Computed values

With HSE06, we obtain for Ba2TiVO6 (P4/mmm) a largest spin moment on one atom of 0.955 μB.
With mBJ, we obtain for Li2TaNbO6 (R3) (+1.6% (0001) biaxial strain, out-of-plane dimension fixed) (remark: doubtful) a mean electron effective mass of 1.92 m_e.
Calculations on FeNi (R-3m) with rVV10 yield a density of states within about 0.2 eV of the Fermi level of 0.943 states/eV per atom, a mean Fermi velocity of 3.339 10⁵ m/s, a spin polarisation near the Fermi level of -57.97 % and a largest spin moment on one atom of 2.500 μB. As measured, Fe0.5Ni0.5 (alloy, Fm-3m) has an ordered moment of 2.6 μB (for Fe, neutron diffraction and magnetometry).
With rSCAN, we obtain for MoAg (Cmmm) (-1% [001] uniaxial strain) a calculated band gap of 0.00 eV.
Calculations on KScNb2O6 (Amm2) with MACE-MPA-0 (machine-learned potential) (remark: without LO-TO splitting) yield a highest zone-center phonon frequency of 611 cm-1.
With AM05, we obtain for ScAlO3 (R3c) a mean electron effective mass of 3.34 m_e.
With LDA, we obtain for Sr2MoCrO6 (P4/mmm) (+2% (001) biaxial strain) (remark: not the ground state) a volume of 11.7 Å³/atom.
Calculations on Ti2Pb3C3Sn2 (P3m1) with PBEsol yield a volume of 20.4 Å³/atom.
With PBE, we obtain for PbGe3 (P63mc) a density of states within about 0.2 eV of the Fermi level of 0.175 states/eV per atom.
With PBEsol, we obtain for Ba3HfZr2O9 (P4/mmm) (under 3 GPa) (remark: doubtful) a hole mass (harmonic mean over directions) of 1.138 m_e.
Calculations on CuRhO2 (R-3m) (at 6 GPa) with MS2 yield a calculated band gap of 0.00 eV. Experimentally, CuRhO2 (R-3m) has an optical gap of 1.9 eV (roughly, at an unstated temperature, by diffuse reflectance, on a powder).
With revTPSS, we obtain for NbTi2Si6 (C222) a density of states within about 0.2 eV of the Fermi level of 0.304 states/eV per atom.